[r2SCAN+SOC] La3RhS2 (I4/mmm): atomic volume = 26.1 Å³/atom
[optPBE-vdW] Mg2Ga2S2Se3 (P-3m1): lowest zone-centre optic mode frequency (negative when imaginary) = 27.67 cm⁻¹
[rMS-RPBEl] NScTi2 (P6_3/mmc): electronic DOS in a window of about ±0.2 eV centered on the Fermi energy = 1.046 states/eV per atom
[LDA] BiIn4S3 (I4/mmm): electronic DOS in a window of about ±0.2 eV centered on the Fermi energy = 0.374 states/eV per atom
[HISS+SOC] B4W (Immm): calculated bandgap = 0.00 eV
[r2SCAN] AgIr2Ru4 (Imm2), 4 GPa: atomic volume = 14.1 Å³/atom
[TM] Co7Cu5 (P3m1), keeping the Rh5Co7 lattice: magnetization M = 0.96 μ_B/atom
[HSE06] Zr2ReTe6 (C2/m) (remark: doubtful): spin polarisation near the Fermi level = -37.81 %, maximum site-projected spin moment = 1.766 μB
[PBEsol] MoPd4 (I4/m): lowest zone-centre optic mode frequency (negative when imaginary) = 150.4 cm⁻¹
[HSE06+D3] S2W (P-6m2): effective mass of electrons = 0.59 mₑ
[PBEsol] Fe3GaIn2 (P4/mmm) (remark: doubtful): magnetization M = 0.95 μ_B/atom
[PBEsol] TaCo2 (Fd-3m), spins ferromagnetic: atomic volume = 12.2 Å³/atom [measured: TaCo2 (Fd-3m): volume 12.59 Å³/atom (diffraction)]